Simulation summary

## beta′-AgCd, -1.2% uniaxial strain along [111]
DFT-PBEsol results
theoretical VBM–CBM gap: 0.00 eV
lab value: unstrained AgCd (Pm-3m): band gap = 0 eV (metallic, no gap)

## L12 Pt3Zn (No. 221)
DFT-PBEsol results
G_H: 82.73 GPa
VRH Young's modulus: 223.3 GPa
stiffness matrix element C11: 317.7 GPa
stiffness matrix element C12: 212.7 GPa
stiffness matrix element C44: 112.2 GPa
isotropic Poisson ratio (VRH): 0.350

## HgZn2SSe2 (I-4m2)
DFT-PBE results
θ_D from elastic constants: 224.5 K

## InBN2 (P-4m2)
DFT (LDA) results
theoretical VBM–CBM gap: 0.89 eV

## HfTi3C4 (P4/mmm)
DFT-PBE results
remark: doubtful: it includes the strain energy of another functional's geometry
formation energy per atom: -0.90 eV/atom

## tetragonal As2BGa (No. 115), +2% biaxial strain in the (001) plane, other dimensions held
MS2 results
strain energy E_s: 11.29 meV per atom
avg. in-plane stress (+ = tension): 4.946 GPa

## trigonal AlInN3Sc (No. 156)
MACE-MPA-0 (machine-learned potential) results
G_H: 109.3 GPa
VRH Young's modulus: 278.5 GPa
stiffness matrix element C11: 376.0 GPa
stiffness matrix element C12: 145.1 GPa
stiffness matrix element C13: 101.9 GPa
stiffness matrix element C33: 395.0 GPa

## orthorhombic BN (No. 42), at 1 GPa
GFN1-xTB (tight binding) results
cell volume per atom: 8.7 Å^3/atom
lab value: BN (F-43m) at ambient pressure: volume = 5.91 Å³/atom (diffraction)

## rock-salt SeSr
r2SCAN+D3(BJ) results
effective mass of electrons: 0.39 m_e

## cubic Mo2TaW (No. 216)
DFT-r2SCAN results
remark: without LO-TO splitting
highest phonon wavenumber at q = 0 (without LO–TO splitting): 236 cm^-1

## antifluorite Li2Se, +1.6% uniaxial strain along [001]
HSE06@PBE results
theoretical VBM–CBM gap: 3.74 eV

## fcc H2Nb
DFT-PBE results
cell volume per atom: 8.0 Å^3/atom
lab value: volume = 7.92 Å³/atom (diffraction)

## trigonal Al2N3Sc (No. 156)
DFT-PBEsol results
lowest zone-center optical phonon frequency (negative if imaginary): 118.1 cm^-1
mean κ_lat (T = 300 K): 88.00 W/(m K)
lattice thermal conductivity perpendicular to the c axis at room temperature: 108.8 W/(m K)
c-axis lattice thermal conductivity at room temperature: 46.37 W/(m K)
isotropic average of the lattice thermal conductivity tensor at room temperature in the absence of isotopic disorder: 88.07 W/(m K)

## hexagonal N2TiZr (No. 187), on the lattice of HfZrN2
DFT-PBEsol results
remark: doubtful
Fermi-surface average of v_F: 3.842 10⁵ m/s

## trigonal AlBNP (No. 156)
GW (G₀W₀@PBE) results
theoretical VBM–CBM gap: 2.10 eV

## trigonal CaMg2N2 (No. 164), -2.4% biaxial strain in the (0001) plane, other dimensions held
DFT-HSE06 results
theoretical minimum direct energy gap: 3.623 eV
lab value: unstrained CaMg2N2 (trigonal P-3m1): band gap = 3.2 eV (powder, 300 K, diffuse reflectance)

## orthorhombic AlBV (No. 63)
DFT (LDA) results
density of electronic states g(E) within roughly 0.2 eV on either side of the Fermi level: 0.616 states/eV per atom

## zinc-blende GaP (No. 216), -2.25% biaxial strain in the (001) plane
DFT-PBEsol results
effective mass of electrons: 0.31 m_e
lab value: GaP (F-43m): electron mass = 0.25 m_e (n-type, cyclotron mass, B along [100], pulsed-field cyclotron resonance)

## L12 Ir3Zr (No. 221)
PET-MAD-S 1.6 (machine-learned potential) results
cell volume per atom: 15.5 Å^3/atom
lab value: volume = 15.33 Å³/atom (diffraction)

## hexagonal CdS (No. 194)
DFT-PBEsol results
calculated density: 5.969 g/cm^3
⟨d_NN⟩: 2.719 Å
cell parameter a: 3.815 Å
c-axis lattice parameter: 6.377 Å
smallest separation between any cadmium atom and another atom: 2.719 Å
lab value: CdS (greenockite, hexagonal, P63mc): density = 4.82 g/cm³

## rock-salt OZn (No. 225)
DFT-PBEsol results
theoretical minimum direct energy gap: 2.216 eV
lab value: OZn (P63mc): band gap = 3.4 eV (298 K)

## Hf2TaWN2 (P4mm)
DFT-PBEsol results
formation energy per atom: -0.55 eV/atom

## wurtzite BeO (P63mc), at 20 GPa
GW (G₀W₀@PBE) results
theoretical minimum direct energy gap: 11.36 eV
lab value: BeO (wurtzite, P63mc) at ambient pressure: band gap = 10.59 eV

## fcc Cu, -0.8% biaxial strain in the (001) plane
EAM (force field) results
cell volume per atom: 12.0 Å^3/atom
lab value: unstrained Cu (Fm-3m): volume = 11.81 Å³/atom (diffraction)

## tetragonal Al2GaN4Sc (No. 99)
PW91 results
theoretical VBM–CBM gap: 0.79 eV

## 2H-Si, at 2 GPa
HSE06@PBE results
theoretical minimum direct energy gap: 1.758 eV
lab value: Si (phase not stated) at ambient pressure: smallest direct gap = 3.4 eV (4 K)

## trigonal AlAs2Ga (No. 156)
DFT-PBEsol results
cell parameter a: 4.011 Å
c-axis lattice parameter: 6.600 Å
calculated density: 4.452 g/cm^3
⟨d_NN⟩: 2.460 Å
minimum distance from As to its nearest neighbors: 2.455 Å
distance from arsenic to the furthest atom in its first coordination sphere: 2.471 Å

## tetragonal C3NbTa2 (No. 139)
DFT-r2SCAN results
density of electronic states g(E) within roughly 0.2 eV on either side of the Fermi level: 0.269 states/eV per atom
G_H: 237.4 GPa
VRH Young's modulus: 574.2 GPa
stiffness matrix element C11: 639.0 GPa
stiffness matrix element C12: 239.9 GPa
stiffness matrix element C13: 117.5 GPa

## ZB InP, +1.5% uniaxial strain along [001]
DFT-PBEsol results
hole effective mass (harmonic mean over directions): 0.104 m_e
G_H: 32.22 GPa
VRH Young's modulus: 83.08 GPa
strain energy E_s: 0.977 meV per atom
uniaxial stress (tension positive): 0.858 GPa
lab value: unstrained InP (F-43m): hole mass = 0.42 m_e (density-of-states), shear modulus = 33 GPa, Young's modulus = 89 GPa

## trigonal CuIr (No. 164), on the lattice of RuIr
DFT-PBE results
density of electronic states g(E) within roughly 0.2 eV on either side of the Fermi level: 0.940 states/eV per atom
Fermi-surface average of v_F: 3.826 10⁵ m/s

## L12 TaCo3 (Pm-3m)
DFT-r2SCAN results
lowest zone-center optical phonon frequency (negative if imaginary): 176.1 cm^-1

## TiW2 (I4/mmm)
DFT-PBEsol results
cell volume per atom: 15.6 Å^3/atom